Simulation summary

We ran PBEsol on Ta4MoPd (P4/mmm) and found that its calculated E_gap is 0.0 eV.
When ordered Zr₀.₅Ti₁.₅BS (No. 156) is calculated with r2SCAN-L, the volume is 14 Å³/atom.
We ran PBEsol on ZnNb₆Ta (No. 200) and found that its lowest zone-centre optic mode frequency (negative when imaginary) is 95.19 cm-1.
We ran SevenNet-0 (machine-learned potential) on ErSeF (No. 129) and found that its lowest zone-centre optic mode frequency (negative when imaginary) is 58.31 cm-1.
We ran PET-OMAD-S (machine-learned potential) on Pt2CoAl3 (P4/mmm) (+1.5% uniaxial strain along [110]) (remark: without LO-TO splitting) and found that its ω_max(Γ) is 344 cm-1.
When In₂YLaO₆ (No. 31) is calculated with r2SCAN+D3(BJ)-ATM (remark: doubtful: it includes the strain energy of another functional's geometry), the heat of formation is -2.8 eV atom⁻¹.
When L10 FeNi (uniaxially strained by +1.5% along [100]) is calculated with PBEsol, the volume is 11 Å³/atom. When unstrained FeNi (P4/mmm) is measured, the volume is 11.49 Å³/atom (diffraction).
When Mg₃BAsO₃ (No. 194) is calculated with HSEsol, the calculated direct gap E_g,dir is 1.447 eV.
We ran PET-OMAD-S (machine-learned potential) on CaAl₂SiSn (No. 156) (remark: without LO-TO splitting) and found that its ω_max(Γ) is 330 cm-1.
We ran r2SCAN+D3(BJ) on ordered VSeBr₀.₇₅Cl₀.₂₅ (No. 8) and found that its calculated E_gap is 0.5 eV.
When Pb₅Si₃ (No. 215) is calculated with PBEsol, the incompressibility is 41 GPa.
When CaYS2 (P4/mmm) is calculated with HSE06, the calculated E_gap is 0.0 eV.
When GaZn₂Ca₃ (No. 123) is calculated with HISS, the lowest zone-centre optic mode frequency (negative when imaginary) is 78.97 cm-1.
We ran r2SCAN on ordered Zn₂Ta₀.₅Nb₀.₅N₃ (No. 5) and found that its electron effective mass m* is 0.73 m₀.
When In₃CrNb₂Hf₆ (No. 65) is calculated with optPBE-vdW, the volume is 21 Å³/atom.
When TiLuNO₂ (No. 24) is calculated with r2SCAN+D3(BJ), the orientationally averaged effective hole mass (harmonic average) is 0.873 m₀.
We ran vdW-DF3-opt1 on hexagonal close-packed Al (uniaxially strained by +1.6% along [0001]) and found that its volume is 17 Å³/atom. In experiments on unstrained Al (Fm-3m), the volume is 16.60 Å³/atom (diffraction).
We ran HSE06 on AlRuPdIn (F-43m) and found that its heat of formation is -0.6 eV atom⁻¹.
We ran SevenNet-l3i5 (machine-learned potential) on Pt₄Mn (No. 87) (remark: not the ground state) and found that its lowest zone-centre optic mode frequency (negative when imaginary) is 70.00 cm-1.
We ran MACE-MPA-0 (machine-learned potential) on Ti3Ni2Ag3 (P-62m) and found that its heat of formation is -0.2 eV atom⁻¹.
When BiInRb₂I₆ (No. 146) (at p = 1 GPa) is calculated with HSE06 (remark: without LO-TO splitting), the ω_max(Γ) is 117 cm-1.
We ran LC-ωPBE on InLiGeF₆ (No. 149) and found that its volume is 16 Å³/atom.
When SrHOI (No. 186) (-1% equibiaxial strain in (0001)) is calculated with r2SCAN, the calculated direct gap E_g,dir is 4.091 eV.
When Zn₃Cd₂NiO₆ (No. 146) is calculated with HISS, the magnetic moment is 0.2 μB/atom.